First-principles data

aluminum antimonide in No. 205 by GGA-PBEsol => bulk modulus K 54 GPa; vs lab value: AlSb (F-43m): bulk modulus = 59.2 GPa (298 K, adiabatic)
CuAu-I ordered In0.5Ga0.5As, (001) in-plane biaxial strain of -0.75% by GGA-PBE => atomic volume 26.4 Å3/atom
CdZn3S4 in P3m1 by LAK (remark: doubtful: it includes the strain energy of another functional's geometry) => formation energy per atom -1.03 eV atom⁻¹
ordered AgCl0.5Br0.5 in No. 156 by optB88-vdW (remark: without LO-TO splitting) => top zone-centre optical mode 179 cm-1
CaHfPd10 in P6/mmm by LDA (remark: doubtful: it includes the strain energy of another functional's geometry) => formation energy per atom -0.28 eV atom⁻¹
beta-Zn2V2O7 in C2/m by GW (G0W0 from PBE) => calculated band gap Eg 3.66 eV
TiSSe in No. 164, pressurized to 2 GPa by rev-vdW-DF2 => calculated band gap Eg 0.00 eV
gamma-InSe in R3m, at 3 GPa by PET-OMAD-S+D3(BJ) (machine-learned potential) => atomic volume 25.5 Å3/atom
NbLiSe3 in No. 5 by GGA-PBE => atomic volume 22.7 Å3/atom
aluminum nitride in No. 225, (111) in-plane biaxial strain of -0.8% by r²SCAN => atomic volume 8.1 Å3/atom; vs lab value: unstrained AlN (P63mc): volume = 10.43 Å³/atom (diffraction)
VZr4C5 in No. 166, biaxially strained by +1.5% in the (0001) plane, cell otherwise fixed by PET-MAD-S 1.6 (machine-learned potential) => E_strained − E_unstrained 9.230 meV per atom, ⟨σ∥⟩ (tension positive) 7.840 GPa
Ni3Cu3Sn2 in Pm, -1.5% biaxial strain in the (001) plane by GGA-PBE => calculated band gap Eg 0.00 eV
CeRu2Si2 in I4/mmm, -1% biaxial strain in the (001) plane by r²SCAN (remark: without LO-TO splitting) => top zone-centre optical mode 403 cm-1
TaN in P-62m, +3% biaxial strain in the (0001) plane by r²SCAN (remark: doubtful) => N(E) within ~0.2 eV of EF 0.091 states/eV per atom
B2AlAsSb2 in P3m1 by HSEsol => calculated band gap Eg 1.19 eV
Ba2ZrTiO6 in P4/mmm by MACE-MPA-0 (machine-learned potential) => atomic volume 14.2 Å3/atom
Au3PtCo2Fe2 in No. 99, lattice fixed to that of Fe2Co2PtNi3 by GGA-PBEsol => N(E) within ~0.2 eV of EF 0.703 states/eV per atom, spin polarisation of the electronic states near the Fermi level -55.25 %, maximum atom-resolved spin moment 2.682 μ_B
GeTiO3 in No. 221 by r²SCAN => density 4.889 g/cc, average nearest-neighbor distance 2.086 Å, unit-cell parameter a 3.854 Å, average Ge-site bond length (12 nearest neighbors) 2.725 Å
ZnLiAgS2 in No. 119 by GGA-PBEsol (remark: doubtful) => ⟨ε∞⟩ 8.425, directionally averaged long-wavelength refractive index 2.902
Zn2MgO3 in No. 36, +0.8% [010] uniaxial strain by GGA-PBE => longest Mg bond length in the first coordination shell 1.997 Å, strain averaged over the two transverse directions -0.276 %
Ba2TiRuO6 in P4/mmm, -1.5% biaxial strain in the (001) plane, other dimensions held by GGA-PBEsol => N(E) within ~0.2 eV of EF 0.364 states/eV per atom, spin polarisation of the electronic states near the Fermi level 5.80 %, E_strained − E_unstrained 8.711 meV per atom, ⟨σ∥⟩ (tension positive) -7.238 GPa
Pd2Pt2GeSi in P-6m2 by MACE-MPA-0 (machine-learned potential) => atomic volume 14.9 Å3/atom
arsenic in No. 221 by LDA (remark: doubtful) => N(E) within ~0.2 eV of EF 0.405 states/eV per atom
SnCuAg2 in No. 11, -0.5% [001] uniaxial strain by GGA-PBE => atomic volume 17.8 Å3/atom